C18H10Br2N2O4 (P21/c, #14) was studied in HSE06+D3(BJ), where its theoretical bandgap equals 2.35 eV. Within vdW-DF3-opt1, Y3NiZn2Al3 (P-62m, #189) (-2% [0001] uniaxial strain) is found to have a DOS within ~0.2 eV of E_F of 0.656 states/eV per atom, an E_strained − E_unstrained of 0.572 meV atom⁻¹ and an applied uniaxial stress (σ > 0 for tension) of -0.476 GPa. Within HSE, Al7As4Sb3 (R3) (+2.4% uniaxial strain along [0001]) is found to have a CBM effective mass of 0.32 m_e. Na3TaSe3Te (Cmc21, #36) was studied in HSE, where its theoretical density equals 4.551 g cm⁻³, its nearest-neighbor distance averaged over all atoms equals 2.677 Å, its length of lattice vector a equals 10.43 Å, its b lattice parameter equals 11.38 Å, its c lattice constant equals 7.558 Å and its mean first-shell distance at the Na site equals 3.391 Å. Fe5Co4Si3 (Imm2, #44) was studied in DFT-LDA (remark: doubtful: it includes the strain energy of another functional's geometry), where its ΔH_f equals -0.41 eV per atom. Within PET-OMat-S (machine-learned potential), Hf3V (Cmcm, #63) (remark: without LO-TO splitting) is found to have a top zone-centre optical mode of 266 cm-1. Pt (Fm-3m) was studied in GFN1-xTB (tight binding), where its elastic stiffness coefficient c11 equals 198.7 GPa, its elastic stiffness coefficient c12 equals 189.1 GPa and its elastic stiffness coefficient c44 equals -15.49 GPa. Measurements on Pt (Fm-3m) find a C11 of 346.7 GPa (single crystal, 300 K), a C12 of 250.7 GPa (fcc, 298 K) and a C44 of 76.5 GPa (single crystal, 300 K). Within GGA-PBEsol, Ga4P3Bi (I-42m) (remark: without LO-TO splitting) is found to have a top zone-centre optical mode of 356 cm-1. Within rVV10, C5H8O3S2 (P21/c, #14) is found to have an average volume per atom of 10.8 Å^3/atom. As measured, it has a volume of 11.37 Å³/atom (150 K, diffraction). Within EAM (force field), Zr4CoNi (I422) is found to have a bulk modulus K of 126 GPa. ordered BaZn3.5Cd0.5 (P-4m2, #115) was studied in optPBE-vdW, where its ΔH_f equals -0.25 eV per atom. C4H8N10O8 (P-1, #2) (+1.6% (010) biaxial strain, out-of-plane dimension fixed) was studied in r2SCAN+D3(BJ), where its nearest-neighbor distance averaged over all atoms equals 1.198 Å, its shortest C nearest-neighbour distance equals 1.313 Å and its longest center-to-vertex distance in the C coordination polyhedron equals 1.446 Å. Within mBEEF, CoRhAs2 (Pmn21, #31) is found to have a DOS within ~0.2 eV of E_F of 0.499 states/eV per atom and an energy relative to the P21/m phase of 28.06 meV atom⁻¹. orthorhombic perovskite SrMoO3 (Imma, #74) (+1.6% (001) biaxial strain, out-of-plane dimension fixed) was studied in r²SCAN, where its DOS within ~0.4 eV of E_F equals 0.397 states/eV per atom, its E_strained − E_unstrained equals 8.621 meV atom⁻¹ and its mean in-plane normal stress in the tension-positive convention equals 6.659 GPa. Nb4Mn4Ni4GaSi3 (P-43m, #215) was studied in GGA-PBEsol, where its minimum optical phonon frequency ω_min at the Γ point (imaginary modes negative) equals 70.30 cm-1. Within PET-MAD-S 1.6+D3(BJ) (machine-learned potential), In4S2Se3Te (Pm) (at 1.5 GPa) is found to have an average volume per atom of 25.1 Å^3/atom. Within rVV10, Fe (Fm-3m, #225) is found to have a DOS within ~0.2 eV of E_F of 1.470 states/eV per atom, a ⟨v_F⟩ of 3.738 10⁵ m/s, a spin polarization P close to the Fermi level of 10.51 % and a highest spin moment of any atom of 0.974 μ_B. In experiments on Fe (γ (fcc)), the ordered moment is 0.7 μB (for Fe, precipitates in fcc copper, 1.5-4.6 K, neutron diffraction). Within r²SCAN, SrNa2SiTe4 (I222, #23) is found to have an average volume per atom of 34.1 Å^3/atom. Within r²SCAN, CoPtAs (F-43m) (on the lattice of CoNiAs) is found to have a Debye characteristic temperature from elastic data of 243.7 K. Y5Ga3 (P63/mcm, #193) was studied in r2SCAN+rVV10, where its DOS within ~0.4 eV of E_F equals 1.040 states/eV per atom. Within HSE, BaMgIn3 (I-4m2, #119) is found to have a theoretical bandgap of 0.00 eV. C16H22Br6F2As2Sn (P-1) was studied in SevenNet-l3i5+D3(BJ) (machine-learned potential) (remark: without LO-TO splitting), where its top zone-centre optical mode equals 3144 cm-1. Within GGA-PBEsol, BeZnO2 (I-42d, #122) is found to have a theoretical minimum direct band gap of 2.703 eV. Y3O2 (R-3m, #166) was studied in MACE-MPA-0 (machine-learned potential), where its minimum optical phonon frequency ω_min at the Γ point (imaginary modes negative) equals 81.72 cm-1.